First-principles data

* CaC4O4 in I41/amd, No. 141, +1.6% uniaxial strain along [100]: PBEsol V/N 13.7 Å³/atom
* BaPt3Cu2 in P6/mmm, No. 191, -2.4% uniaxial strain along [0001]: r2SCAN V/N 17.9 Å³/atom
* TaP in I41md, No. 109, +3% biaxial strain in the (100) plane: LDA V/N 15.7 Å³/atom
* SrFe2Se6 in P-31m, No. 162, at 1.5 GPa: r2SCAN (remark: doubtful: it relaxed to a cell whose proportions differ from the given one's by over 8%) V/N 23.7 Å³/atom
* Sn2Pb2SSe3 in P3m1, at 1.5 GPa: PET-OMAD-S (machine-learned potential) V/N 31.6 Å³/atom
* Li2AgTaSe2S2 in Fmm2, No. 42: HSE06 V/N 24.0 Å³/atom
* La3Ni2N6 in I4/mmm, No. 139, at 3 GPa: PBEsol V/N 12.7 Å³/atom
* PbO2 in Fm-3m, No. 225: rev-vdW-DF2 V/N 12.9 Å³/atom [measured: PbO2 (P42/mnm): volume 13.88 Å³/atom (diffraction)]